DFT results

aluminum niobate (#119) (+2% biaxial strain parallel to (001), zero out-of-plane strain) was studied in TASK, where its calculated smallest direct gap equals 2.709 eV.
Experiment gives GaAl2N3 (alloy, P63mc) a band gap of 4.87 eV (film, optical transmittance and reflectance). GaAl$_{2}$N$_{3}$ (#71) (biaxially strained by -1.5% in the (010) plane) was studied in GW (G₀W₀@r²SCAN), where its calculated smallest direct gap equals 4.908 eV.
Within PBEsol, SrYAl2 (Amm2) is found to have a Hill-averaged Poisson ratio of 0.224, a speed of sound (longitudinal, polycrystalline) of 4.640 km s⁻¹, a S-wave velocity of the polycrystalline material of 2.767 km s⁻¹ and a Debye temperature (elastic) of 304.5 K.
CsTlZrBr$_{6}$ (#146) was studied in LDA, where its ΔH$_{f}$ equals -1.72 eV/atom.
Mg4Hg3S6Se (R3m) (at 1 GPa) was studied in LDA+U (remark: doubtful: the gap is so narrow that the bands may be crossed or inverted), where its calculated VBM–CBM gap equals 0.13 eV.
Within rVV10, As$_{2}$Sb$_{2}$S$_{3}$Se$_{3}$ (#160) is found to have a ΔH$_{f}$ of -0.20 eV/atom.
Ba2Al2Se5 (P-3m1) was studied in rVV10, where its m$_{e}$* equals 0.24 m_e.
Within LDA, Sr2AgAuPd2Si4 (C222) (remark: doubtful: it includes the strain energy of another functional's geometry) is found to have a ΔH$_{f}$ of -0.65 eV/atom.